DFT results

As measured, InSe (P63/mmc) has a highest zone-centre phonon of 227 cm⁻¹ (micro-Raman at room temperature). At the HSE06+D3 level, beta-InSe (remark: without LO-TO splitting) shows a highest optical phonon frequency at Γ of 230 cm^-1.
At the MACE-MPA-0 (machine-learned potential) level, orthorhombic Pd$_3$Cd$_4$ (Immm) (remark: without LO-TO splitting) shows a highest optical phonon frequency at Γ of 154 cm^-1.
According to MACE-MPA-0 (machine-learned potential), tetragonal Pb$_2$TcO$_4$ (I4/mmm) (remark: without LO-TO splitting) has a highest optical phonon frequency at Γ of 530 cm^-1.
At the PET-OMat-S (machine-learned potential) level, orthorhombic MgCd$_2$Zn$_3$Te$_6$ (Pmm2) (remark: without LO-TO splitting) shows a highest optical phonon frequency at Γ of 276 cm^-1.
According to PBEsol, B1 YSe (pressure: 1.5 GPa) (remark: without LO-TO splitting) has a highest optical phonon frequency at Γ of 220 cm^-1.
According to MACE-MPA-0 (machine-learned potential), orthorhombic SrMgO$_2$ (Cmcm) (remark: without LO-TO splitting) has a highest optical phonon frequency at Γ of 636 cm^-1.
At the PET-MAD-S 1.6+D3(BJ) (machine-learned potential) level, Sr2MgBr6 (C2/m) (remark: without LO-TO splitting) shows a highest optical phonon frequency at Γ of 336 cm^-1.
At the MACE-MPA-0 (machine-learned potential) level, tetragonal PtNi$_2$Si$_6$ (I4/mmm) (remark: without LO-TO splitting) shows a highest optical phonon frequency at Γ of 320 cm^-1.